Calculated properties

Q: What does DFT-PBEsol give for B2 cobalt monoaluminide in Pm3̄m, no. 221?
A: The atomic volume is 11 Å³/atom.

Task: estimate the DFT (r2SCAN) result for WTiCSi in R3m, no. 160.
Answer: atomic volume 13 Å³/atom

Q: What does DFT (r2SCAN) give for LaYLu₂O₆ (lanthanum yttrium lutetium oxide) in Pm, no. 6 (-2% uniaxial strain along [100])?
A: The atomic volume is 14 Å³/atom.

Q: What does DFT (LDA) give for Sn2GeC7 in Imm2?
A: The atomic volume is 11 Å³/atom.

Q: What does optB88-vdW give for nickel tungsten oxide in Cmmm, no. 65 (spins alternating (010) planes)?
A: The atomic volume is 11 Å³/atom.
In the lab, NiWO4 (P2/c) shows a volume of 10.65 Å³/atom (diffraction).

Q: What does vdW-DF-cx give for MgSnO2 in P4mm?
A: The atomic volume is 17 Å³/atom.

Q: What does DFT-PBEsol give for Cd₂AsCl in P3m1, no. 156?
A: The atomic volume is 28 Å³/atom.

Q: What does DFT-PBE give for Mg₂Sn₂STe₃ in Pmmm, no. 47?
A: The atomic volume is 29 Å³/atom.

Q: What does PET-OMAD-S (machine-learned potential) give for TiSiC₂ in P3m1, no. 156 (-2.4% biaxial strain in the (0001) plane)?
A: The atomic volume is 11 Å³/atom.

Task: estimate the rigid-ion Morse (force field) result for Sn₃SiO₈ in R3̄, no. 148 (+0.8% biaxial strain in the (0001) plane).
Answer: atomic volume 10 Å³/atom

Task: estimate the MACE-MPA-0 (machine-learned potential) result for Cu₂InGaSe₄ (copper indium gallium selenide) in Aem2, no. 39.
Answer: atomic volume 24 Å³/atom

Q: What does DFT-PBEsol give for CsKPb₂I₆ (cesium potassium lead iodide) in P4/mmm, no. 123?
A: The atomic volume is 49 Å³/atom.

Q: What does DFT-PBEsol give for SbCoS₃ in P4mm, no. 99?
A: The atomic volume is 19 Å³/atom.

Task: estimate the DFT-PBEsol result for Au₂Bi intermetallic in P6₃/mmc, no. 194 (at 1 GPa).
Answer: atomic volume 21 Å³/atom
When Au2Bi (Fd-3m) at ambient pressure is measured, the volume is 20.87 Å³/atom (diffraction).

Task: estimate the MACE-MPA-0 (machine-learned potential) result for Ba₂Zr₂Se₃Te₃ in P6̄m2, no. 187.
Answer: atomic volume 32 Å³/atom

Task: estimate the DFT-PBEsol result for HfZrTiN₃ (hafnium zirconium titanium nitride) in P3m1, no. 156 (+0.8% biaxial strain in the (0001) plane).
Answer: atomic volume 11 Å³/atom

Q: What does MACE-MPA-0 (machine-learned potential) give for Na₂LaNdO₄ (sodium lanthanum neodymium oxide) in I4̄m2, no. 119?
A: The atomic volume is 16 Å³/atom.

Q: What does MACE-MPA-0 (machine-learned potential) give for TaTi₂Al₆ intermetallic in C222, no. 21?
A: The atomic volume is 17 Å³/atom.

Q: What does DFT-PBEsol give for MgAl₂CGe in P3m1, no. 156?
A: The atomic volume is 15 Å³/atom.

Q: What does RPBE give for zinc-blende GaBi in F-43m (-3% biaxial strain in the (110) plane)?
A: The atomic volume is 34 Å³/atom.

Task: estimate the DFT (r2SCAN) result for ZnInAlO₄ (zinc indium aluminum oxide) in Imma, no. 74.
Answer: atomic volume 11 Å³/atom

Task: estimate the DFT-PBEsol result for lanthanum iron oxide in R3̄c, no. 167 (at 4 GPa).
Answer: atomic volume 11 Å³/atom
In the lab, LaFeO3 (Pnma) at ambient pressure shows a volume of 12.10 Å³/atom (50 K, diffraction).

Q: What does PET-MAD-S 1.6 (machine-learned potential) give for Sn₂GeTe₃ in P3̄m1, no. 164 (+1% biaxial strain in the (11-20) plane)?
A: The atomic volume is 31 Å³/atom.

Task: estimate the SevenNet-l3i5 (machine-learned potential) result for InAlCdO₄ (indium aluminum cadmium oxide) in R3m, no. 160.
Answer: atomic volume 13 Å³/atom